Calculated properties

| formula | space group | method | cell volume per atom [Å³/atom] | experimental value |
|---|---|---|---|---|
| W2Os2Pt | #63 | r²SCAN | 14.9 | - |
| ThGa2 | #141 | PBE | 22.4 | volume = 21.95 Å³/atom (diffraction) |
| SnP2O6 | C2 | r2SCAN+rVV10 | 13.7 | - |
| Li2TiCl6 | #12 | vdW-DF-cx | 21.5 | - |